Simulation summary

DFT (r2SCAN) predicts that hexagonal La2O2S (P-3m1) (-1% uniaxial strain along [1-100]) has an a of 4.027 Å, a lattice parameter c of 6.975 Å, a theoretical density of 5.755 g cm⁻³, a mean nearest-neighbour (NN) spacing of 2.537 Å, a shortest center-to-vertex distance in the La coordination polyhedron of 2.412 Å and a distance from lanthanum to the furthest atom in its first coordination sphere of 2.423 Å. Experiment gives La2O2S (A-type rare earth oxide, P-3m1) a = 4.051, c = 6.943 Å. Experiment gives unstrained La2O2S (P-3m1) a density of 5.77 g/cm³.
hybrid DFT (HSE06) predicts that monoclinic Al1 Cs1 Se2 (C2/c, monoclinic) has a Debye temperature from elastic constants of 134.1 K.
DFT (PBEsol) predicts that rhombohedral Co1 Pt4 (R-3m, rhombohedral) (ferromagnetic alignment) has a magnetic moment per atom of 0.53 μB per atom.
DFT (r2SCAN) predicts that orthorhombic La1 O4 Y2 (Cmcm, orthorhombic) has a V/N of 14.8 Å³/atom.
rigid-ion Morse (force field) predicts that Rh2O3(II)-type Fe2O3 (Pbcn) (-2.25% biaxial strain in the (100) plane, other dimensions held) has a strain energy Es of 17.77 meV/atom and a mean in-plane stress σ∥ (positive = tensile) of -14.45 GPa.
DFT (r2SCAN) predicts that melilite-type Sr2MnGe2OS6 (non-spin-polarized) has an E − EFM (FM-initialized reference) of 3162 meV per Mn atom.
hybrid DFT (HSE06) gives hexagonal Ca1 Hf1 La2 O6 (P-6m2, hexagonal) a calculated energy gap of 1.82 eV.
DFT (r2SCAN) predicts that In3Ga5Sb5As3 (Pmm2) (+1.5% biaxial strain in the (100) plane) has a distance from gallium to the furthest atom in its first coordination sphere of 2.683 Å and a strain perpendicular to the (100) plane of -0.821 %.
hybrid DFT (HSE06) gives 1T-palladium diselenide (+3.6% [0001]/[1-100] shear strain) a calculated energy gap of 0.00 eV. Experiment gives unstrained PdSe2 (distorted pyrite-type orthorhombic, Pbca) a band gap of 0.4 eV.
SevenNet-l3i5 (machine-learned potential) gives tetragonal Mn3 P1 (I-4, tetragonal) ([001] axis strained uniaxially by +1.6%) a strain energy Es of 1.114 meV/atom and a uniaxial normal stress (compression negative) of 2.149 GPa.
hybrid DFT (HSE06) gives tetragonal Pt2 Sc1 Zn1 (P4/mmm, tetragonal) (remark: doubtful) a ⟨vF⟩ of 10.35 10⁵ m/s.
DFT (r2SCAN) gives tetragonal Mo6 Pb1 Sn1 (P4/mmm, tetragonal) a stiffness matrix element C33 of 261.9 GPa, a stiffness matrix element C44 of 113.9 GPa, a Poisson's ratio (Voigt–Reuss–Hill average) of 0.391, a longitudinal wave velocity of the polycrystalline aggregate of 5.077 km s⁻¹, a polycrystalline transverse sound velocity of 2.150 km s⁻¹ and a Debye temperature from elastic constants of 281.6 K.
hybrid DFT (HSE06) predicts that tetragonal Ba5 O1 Sb2 Te1 (P4/mmm, tetragonal) has a formation energy from the elements of -1.74 eV per atom.
hybrid DFT (HSE06) gives orthorhombic ordered Ga0.8Al0.2P0.4As0.6 (Imm2, orthorhombic) (+2.4% (010) biaxial strain, out-of-plane dimension fixed) a calculated smallest direct gap of 1.619 eV and a median photon energy of the optical transitions of 4.961 eV.
DFT-LDA gives hexagonal S1 Se1 Sn1 Zn1 (P6_3mc, hexagonal) (-0.5% biaxial strain parallel to (0001)) a calculated energy gap of 0.65 eV.
RS-DDH gives Pb2Sn3O8 (C2/m) a calculated smallest direct gap of 3.944 eV.
DFT (r2SCAN) predicts that monoclinic As2 Ga5 N2 Sb1 (Cm, monoclinic) has a Ga-site bond distance averaged over the first neighbor shell of 2.194 Å.
HSE06+D3(BJ) predicts that trigonal S2 Ta1 Te2 W1 (P3m1, trigonal) (-1.2% biaxial strain parallel to (0001)) has a calculated energy gap of 0.00 eV.
HSE06+D3 gives triclinic C4H6O2Se2 (P-1, triclinic) a calculated smallest direct gap of 2.980 eV and a hole conductivity effective mass (directional harmonic mean) of 3.710 m0.
DFT (r2SCAN) predicts that monoclinic ordered Al0.6In0.4P0.4Sb0.6 (Cm, monoclinic) (in the Al3In2As2Sb3 lattice) has a mean nearest-neighbour (NN) spacing of 2.529 Å and a ⟨d⟩ from the P site to its 4 NNs of 2.542 Å.
DFT (r2SCAN) predicts that U2Ni2In (P4/mbm) has an average DOS within approximately ±0.2 eV of the Fermi level of 1.210 states/eV per atom, a spin polarisation near the Fermi level of 43.63 % and a maximum spin magnetic moment on a single atom of 1.956 μB.
hybrid DFT (HSE06) predicts that hexagonal Co1 Ru1 W1 (P6_3/mmc, hexagonal) has a calculated energy gap of 0.00 eV.
DFT (PBEsol) predicts that SmBi2O4Cl (P4/mmm) has an a of 3.872 Å, a lattice parameter c of 8.910 Å, a theoretical density of 8.301 g cm⁻³ and a mean nearest-neighbour (NN) spacing of 2.391 Å. Measurements on it find a = 3.887, c = 8.95 Å (diffraction).
r²SCAN+rVV10 predicts that tetragonal Bi2 Mn1 Sr1 (I-4m2, tetragonal) (at p = 6 GPa) has a maximum spin magnetic moment on a single atom of 4.119 μB. In experiments on Bi2 Mn1 Sr1 (I4/mmm) at ambient pressure, the ordered moment is 3.75 μB (single crystal, for Mn, 10 K, single-crystal neutron diffraction).